Simulation summary

formula	symmetry	system	method	remark	result	experimental value
BaCrO4	Pnma	-	rVV10	-	formation energy from the elements -2.63 eV per atom	formation enthalpy = -1446 kJ/mol (298 K)
Ba2InSbSe5	Cmc2_1, No. 36	structure relaxed with r2SCAN+rVV10	QSGW	-	computed energy gap 2.08 eV	optical gap = 1.92 eV (at an unstated temperature)
YbAs	Fm-3m	-	rev-vdW-DF2	-	unit cell dimension a 5.759 Å	a = 5.698 Å (diffraction)
hercynite (ferrous aluminate)	-	-	BEEF-vdW	-	K_0 184 GPa	bulk modulus = 211 GPa
spinel manganous ferrite	Fd-3m, No. 227	-	vdW-DF2	-	orientation-averaged shear modulus G 51.9 GPa; Young's modulus of a randomly oriented polycrystal 139 GPa; isotropic Poisson's ratio 0.336; stiffness matrix element C11 187 GPa; stiffness matrix element C12 118 GPa; stiffness matrix element C13 118 GPa	-
L12 PdCu3	Pm-3m, No. 221	-	r2SCAN0	-	mean atomic volume 12.5 Å3/atom	volume = 12.56 Å³/atom (diffraction)
Bi4O3(BO3)2	P21/c	-	revPBE+D3	of the electrons alone, at long wavelengths	refractive index n 2.34; birefringence 0.0450	-
Mo2S3	P21/m	-	HSEsol	-	net spin moment 0.07 μ_B/atom	-